Computed values

TiO2(B) (C2/m); DFT (LDA); cell volume per atom 11.5 Å^3/atom [expt.: TiO2 (P42/mnm): volume = 10.41 Å³/atom (diffraction)]